Simulation summary

Cu1 La2 N1 Pt1 (P4/mmm) / optB86b-vdW / volume 19.9 Å³ per atom
rock-salt LiCl (Fm-3m) / LDA (remark: without LO-TO splitting) / highest zone-center phonon 231 cm⁻¹; vs expt.: LiCl (Fm-3m): highest zone-centre phonon 201 cm⁻¹ (film, far-infrared transmission)
AuCuInGaTeSe3 (P1) / r2SCAN (remark: doubtful: the gap is so narrow that the bands may be inverted) / electron effective mass 0.05 electron masses
Ca2 Cu1 O3 (Immm), -2% uniaxial strain along [100] / r2SCAN / volume 12.2 Å³ per atom; vs expt.: unstrained Ca2 Cu1 O3 (Immm): volume 12.56 Å³/atom (diffraction)
Ba1 Cu1 Ge3 (I4mm) / r2SCAN / density 6.564 g/cm³ / mean distance to the nearest neighbour 2.710 Å / lattice constant a 4.553 Å / lattice constant c 10.22 Å / mean distance from the Ge site to its first shell of neighbours 2.534 Å
La2MnSn (R3m) / PBEsol (remark: not the ground state) / lowest optical phonon at the zone centre (negative if imaginary) 81.56 cm⁻¹
RuAl2 (I4/mmm), +2.25% uniaxial strain along [001] / r2SCAN (remark: without LO-TO splitting) / highest zone-center phonon 443 cm⁻¹
Cs1 Sb1 Se2 (R3m) / N12 / volume 32.2 Å³ per atom; vs expt.: Cs1 Sb1 Se2 (P21/c): volume 35.65 Å³/atom (diffraction)